First-principles data

When Ni8As (space group I4/mmm) is calculated with r²SCAN, the average volume per atom is 10.8 Å³ per atom.
We ran r²SCAN on TiLaSbO6 (space group P-31c) and found that its average volume per atom is 13.6 Å³ per atom.
When IrMnLiH6 (space group F-43m) is calculated with r²SCAN, the average volume per atom is 8.0 Å³ per atom.
We ran r²SCAN on Pt4Y3Si4 (space group Immm) and found that its average volume per atom is 17.7 Å³ per atom.
We ran r²SCAN+rVV10 on VSbSe4 (space group C2/m) and found that its average volume per atom is 24.4 Å³ per atom.
We ran r²SCAN+rVV10 on PbK2Br4 (space group Cmmm) and found that its average volume per atom is 39.0 Å³ per atom.
Experiment gives CaCsP3O9 (Pnma) a volume of 16.98 Å³/atom (293 K, diffraction). When CaCsP3O9 (space group Pnma) is calculated with r²SCAN, the average volume per atom is 17.2 Å³ per atom.
We ran r²SCAN on YRuSi2 (space group Pnma) and found that its average volume per atom is 17.4 Å³ per atom.
When Rh2GeP (space group Pmc21) is calculated with r²SCAN, the average volume per atom is 14.5 Å³ per atom.
We ran r²SCAN+rVV10 on Na3TlCl4 (space group Pmmm) and found that its average volume per atom is 24.9 Å³ per atom.
We ran r²SCAN+rVV10 on AuY4Te3 (space group Cmmm) and found that its average volume per atom is 28.5 Å³ per atom.
In experiments on HgI2 (I41/amd), the volume is 39.68 Å³/atom (diffraction). When orange mercuric iodide (space group I41/amd) is calculated with r²SCAN+rVV10, the average volume per atom is 40.2 Å³ per atom.
In experiments on AgNa2Sb (Cmcm), the volume is 26.50 Å³/atom (diffraction). We ran r²SCAN+rVV10 on AgNa2Sb (space group Cmcm) and found that its average volume per atom is 25.7 Å³ per atom.
When RuCa6Sb2 (space group P-62m) is calculated with r²SCAN+rVV10, the average volume per atom is 28.7 Å³ per atom.
When Sn2Mg6N (space group Fm-3m) is calculated with r²SCAN, the average volume per atom is 19.1 Å³ per atom.
We ran r²SCAN on SnCoSc (space group Pnma) and found that its average volume per atom is 18.5 Å³ per atom.
We ran r²SCAN on Zn16Zr (space group Cmcm) and found that its average volume per atom is 14.9 Å³ per atom.
We ran r²SCAN on TaLa2KO6 (space group C2/m) and found that its average volume per atom is 15.8 Å³ per atom.
When NiCoYGe2 (space group I-4m2) is calculated with r²SCAN, the average volume per atom is 15.9 Å³ per atom.
When MnNaS2 (space group Pmn21) is calculated with r²SCAN, the average volume per atom is 19.0 Å³ per atom.
When Cu2AgBr6 (space group C2/c) is calculated with r²SCAN+U+rVV10, the average volume per atom is 26.3 Å³ per atom.
When SnCeNa2Cl8 (space group P2/m) is calculated with r²SCAN+rVV10, the average volume per atom is 27.4 Å³ per atom.
We ran r²SCAN on CuFe2Y6 (space group Immm) and found that its average volume per atom is 25.1 Å³ per atom.
When CsBaRhO3 (space group C2/m) is calculated with r²SCAN, the average volume per atom is 19.7 Å³ per atom.
We ran r²SCAN+rVV10 on La6SiTe5 (space group C2/m) and found that its average volume per atom is 33.3 Å³ per atom.
When Ga2PdNiSr (space group I-4m2) is calculated with r²SCAN, the average volume per atom is 19.2 Å³ per atom.
When C8H9CuN5O3S (space group P-1) is calculated with r²SCAN+rVV10, the average volume per atom is 10.0 Å³ per atom.
We ran r²SCAN+rVV10 on C16H12Cl3FeN2O2 (space group P-1) and found that its average volume per atom is 10.9 Å³ per atom.
We ran r²SCAN on TaAlGe (space group C2/c) and found that its average volume per atom is 16.2 Å³ per atom.
We ran r²SCAN on Co3VSc2 (space group P63/mmc) and found that its average volume per atom is 13.8 Å³ per atom.
We ran r²SCAN+rVV10 on Mg2GeBr6 (space group P-31m) and found that its average volume per atom is 27.5 Å³ per atom.
We ran r²SCAN+rVV10 on RhCs3O3 (space group Cmcm) and found that its average volume per atom is 24.8 Å³ per atom.